At the rVV10 level, MgHg2Cl6 [C2/m] shows a calculated min. direct gap of 2.068 eV.
According to r²SCAN, Zr2Ta3Al [Cmmm] has a volumetric mass density of 10.88 g/cm^3, a nearest-neighbor distance averaged over all atoms of 2.883 Å, a cell parameter a of 3.775 Å, a b-axis length of 13.38 Å, a c-axis lattice parameter of 4.549 Å and an avg. distance from Ta to its 8 NNs of 2.939 Å.
According to MACE-MPA-0 (machine-learned potential), BaSrZn2O2S2 [P3m1] has a bulk elastic modulus of 56 GPa.
At the r²SCAN level, ZrTi3Cu4 [P4mm] shows a volume per atom of 14.9 Å³ per atom.
In the lab, unstrained MgO (Fm-3m) shows a band gap of 7.6 eV. According to LC-ωPBE, B1 MgO (+0.5% uniaxial strain along [111]) has a calculated band gap of 12.26 eV.
At the HSE level, Ag2Cu2TiSe4 [I-42m] shows a calculated min. direct gap of 2.391 eV.
According to PET-OMat-S (machine-learned potential), TaNb3Mo4 [Pmmm] (+0.8% uniaxial strain along [010]) has an energy relative to the unstrained structure of 0.399 meV/atom and a uniaxial stress (+ tensile, − compressive) of 0.982 GPa.
At the SevenNet-0 (machine-learned potential) level, Ag2CdSiSSe3 [Cm] (-1% biaxial strain in the (001) plane) shows an energy relative to the unstrained structure of 0.589 meV/atom and an average of the two in-plane principal stresses (tension taken as positive) of -0.378 GPa.
At the HSE12s+SOC level, BaYAu2 [P4/mmm] shows a volume per atom of 27.1 Å³ per atom.
At the GGA-PBEsol level, AgMgZnGaS4 [I-4] shows a formation enthalpy of -0.83 eV atom⁻¹.
At the r²SCAN level, FrAu2CuSe2 [C2/m] (-2% uniaxial strain along [010]) (remark: without LO-TO splitting) shows a highest phonon wavenumber at q = 0 (without LO–TO splitting) of 300 cm^-1.
According to optB88-vdW, MgTe [F-43m] (+0.8% biaxial strain in the (001) plane) has an energy relative to the unstrained structure of 0.517 meV/atom and an average of the two in-plane principal stresses (tension taken as positive) of 0.275 GPa.
At the DFT-LDA level, Ti5VCN5 [P3m1] (remark: doubtful: it includes the strain energy of another functional's geometry) shows a formation enthalpy of -1.83 eV atom⁻¹.
At the GGA-PBEsol level, BaSr3Mg2As4 [Cm] shows a volume per atom of 29.0 Å³ per atom.
At the HSE level, VIrRhZn [Imm2] shows a DOS near EF (about ±0.4 eV) of 0.322 states/eV per atom.
At the PET-OMat-S (machine-learned potential) level, MgZn2WAs4 [I-42m] (remark: without LO-TO splitting) shows a highest phonon wavenumber at q = 0 (without LO–TO splitting) of 260 cm^-1.
According to r2SCAN+D3(BJ)-ATM, Sr2HfPtO6 [C2/m] (remark: doubtful) has an average electron effective mass of 0.49 m_e.
At the PET-OMat-S (machine-learned potential) level, Ru7Pd [Im-3m] shows a volume per atom of 14.4 Å³ per atom.
At the DFT-LDA level, MgCdO2 [R3m] (at 8 GPa) shows a volume per atom of 12.6 Å³ per atom.
According to BEEF-vdW, Y2ScPt6Pd3 [C2/m] has a DOS near EF (about ±0.4 eV) of 0.706 states/eV per atom and an excess enthalpy over a mechanical mixture of P4/mmm YPt2Pd and P4/mmm ScPt2Pd of 8.635 meV/atom.
At the PET-OMAD-S (machine-learned potential) level, InGa3PBi3 [P3m1] shows a Hill shear modulus of 15.20 GPa, a Hill Young's modulus EH of 40.70 GPa, a c11 of 57.54 GPa, a c12 of 35.50 GPa, a c13 of 26.59 GPa and a c33 of 88.38 GPa.
At the HSE level, Zr3V3Au2 [R32] shows a volume per atom of 17.6 Å³ per atom.
As measured, unstrained MgGeO3 (Pbca) has an optical gap of 5.68 eV (polycrystal, 295 K, diffuse reflectance). According to GGA-PBEsol, post-perovskite MgGeO3 [Cmcm] (+0.5% biaxial strain in the (100) plane) has a calculated min. direct gap of 2.731 eV.
According to SevenNet-l3i5+D3(BJ) (machine-learned potential), BiSbOS2 [P4/nmm] (+3% biaxial strain in the (001) plane) has a volume per atom of 21.1 Å³ per atom.
At the GGA-PBEsol level, Sr3Sb2O8 [R-3m] (remark: without LO-TO splitting) shows a highest phonon wavenumber at q = 0 (without LO–TO splitting) of 793 cm^-1.
At the PET-OMAD-S (machine-learned potential) level, Ga6Sb3SeS2 [C2/m] (remark: doubtful: the cell and its end members may not have kept one structure) shows an excess enthalpy over a mechanical mixture of R-3m Ga2SbSe and R-3m Ga2SbS of 1.925 meV/atom.
At the r²SCAN level, PdLiIn2 [Fm-3m] shows a volumetric mass density of 8.095 g/cm^3, a nearest-neighbor distance averaged over all atoms of 2.838 Å, a cell parameter a of 6.553 Å and an average distance from the Li site to its 8 nearest neighbors of 2.838 Å.
According to PET-OMat-S (machine-learned potential), CaRh2GaSi [I4mm] has a Hill shear modulus of 50.94 GPa, a Hill Young's modulus EH of 130.5 GPa, a c11 of 163.8 GPa, a c12 of 68.53 GPa, a c13 of 72.05 GPa and a c33 of 140.5 GPa.
According to GGA-PBEsol, CaZnO2 [I41/amd] has a c33 of 314.1 GPa, a c44 of 56.19 GPa, a Poisson's ratio νH in the Hill approximation of 0.297, a polycrystalline longitudinal sound velocity of 6.661 km s⁻¹, a S-wave velocity of the polycrystalline material of 3.576 km s⁻¹ and an elastic-constant Debye temperature TD of 523.0 K.
According to PET-OMat-S (machine-learned potential), In2Al2N3Sb [Pm] (+3% biaxial strain in the (100) plane) has a lowest Γ-point phonon frequency excluding acoustic modes (imaginary reported as negative) of 66.13 cm^-1.
At the GGA-PBEsol level, BSiAsN4 [R3] shows a volume per atom of 13.1 Å³ per atom.
At the r2SCAN+SOC level, SnPSe [Immm] shows a formation enthalpy of 0.02 eV atom⁻¹.